Within G0W0 with spin-orbit coupling, HgIBr in P4$_2$mc, #105 is found to have a calculated band gap of 2.41 eV. As measured, HgIBr (alloy, Cmc21) has a band gap of 2.7 eV (approximate absorption edge from UV-vis diffuse reflectance). Within HSE06, the thallium hafnium sulfide Tl$_2$HfS$_3$ in P2$_1$/m, #11 is found to have a calculated band gap of 1.52 eV. the copper scandium chloride CuScCl$_4$ in Cmcm, #63 was studied in HSE06, where its calculated band gap equals 2.74 eV. the barium silver germanide BaAgGe in P-6m2, #187 was studied in r²SCAN, where its calculated band gap equals 0.00 eV. Within HSE06, GeOF$_2$ in C2/c, #15 is found to have a calculated band gap of 4.62 eV. Within HSE06, CdAlBO4 in I-4 is found to have a calculated band gap of 4.85 eV. Within r²SCAN, Na$_3$B$_7$O$_{12}$ in P-1, #2 is found to have a calculated band gap of 5.54 eV. Within r²SCAN, the cesium gold fluoride Cs$_2$AuF in Pmmm, #47 is found to have a calculated band gap of 2.07 eV. AlPO4 in C2221 was studied in r2SCAN+D4, where its calculated band gap equals 6.41 eV. Experimentally, AlPO4 (phase not stated) has an optical gap of 8.1 eV. Within HSE06, the cesium radium fluoride CsRaF$_3$ in R3c, #161 is found to have a calculated band gap of 7.02 eV. carobbiite (KF) was studied in r2SCAN+rVV10, where its calculated band gap equals 6.92 eV. When it is measured, the band gap is 10.7 eV (rocksalt). Within HSE06, alpha-KBH$_4$ in F-43m, #216 is found to have a calculated band gap of 7.47 eV. Hg$_3$OI in P-1, #2 (start: r²SCAN) was studied in GW (G₀W₀@r2SCAN), where its calculated band gap equals 2.05 eV. SrCaIBr3 in P21 was studied in HSE06, where its calculated band gap equals 4.87 eV. Within r²SCAN, Na2B3C3 in P-62m is found to have a calculated band gap of 0.00 eV. Within HSE06, chalcopyrite ZnSnAs$_2$ is found to have a calculated band gap of 0.70 eV. Measurements on it find a band gap of 0.75 eV. NO$_3$Cl in P2$_1$, #4 was studied in vdW-DF3-opt2, where its calculated band gap equals 2.97 eV. Within r2SCAN+rVV10, Cu3PdTaTe4 in P-43m is found to have a calculated band gap of 1.11 eV. Within HSE06, BaAlGeH in P3m1, #156 is found to have a calculated band gap of 1.23 eV. Within HSE06, the yttrium gold oxide YAuO$_2$ in R-3m, #166 is found to have a calculated band gap of 3.58 eV. the potassium cadmium aluminum oxide KCd$_2$AlO$_4$ in I-42m, #121 (start: r²SCAN) was studied in GW (G₀W₀@r2SCAN), where its calculated band gap equals 3.27 eV. Within HSE06, Bi$_2$TeCl in R-3m, #166 is found to have a calculated band gap of 0.00 eV. Within r2SCAN+rVV10, SnGeTe$_2$ in P2$_1$/m, #11 is found to have a calculated band gap of 0.30 eV. Within HSE06, RbBF$_4$ in I4$_1$/amd, #141 is found to have a calculated band gap of 10.23 eV. orthorhombic GeS in Pnma, #62 was studied in DD-r2SCANH with spin-orbit coupling, where its calculated band gap equals 1.74 eV. In the lab, it shows a band gap of 1.59 eV (single crystal, room-temperature absorption). the bismuth mercury sulfide Bi$_2$HgS$_4$ in Fd-3m, #227 was studied in HSE06, where its calculated band gap equals 0.60 eV. In experiments on Bi2HgS4 (C2/m), the band gap is 1.41 eV (powder, diffuse reflectance). Within HSE06, cubic Rb$_2$KInF$_6$ is found to have a calculated band gap of 7.45 eV. Within GW (G₀W₀@r2SCAN), TaSe$_2$Br$_2$ in C2/m, #12 (start: r²SCAN) is found to have a calculated band gap of 1.73 eV. Within r²SCAN, the Li-Pd-Cu compound LiPd$_2$Cu in P4/mmm, #123 is found to have a calculated band gap of 0.00 eV. ZnGaAsTe in Cc, #9 was studied in HSE06, where its calculated band gap equals 1.64 eV. Tl2BaW2O8 in R-3m was studied in r²SCAN, where its calculated band gap equals 4.43 eV. NaCl-type RbH was studied in HSE06, where its calculated band gap equals 3.90 eV. In the lab, it shows an optical gap of 4.91 eV (at an unstated temperature, by optical transmission).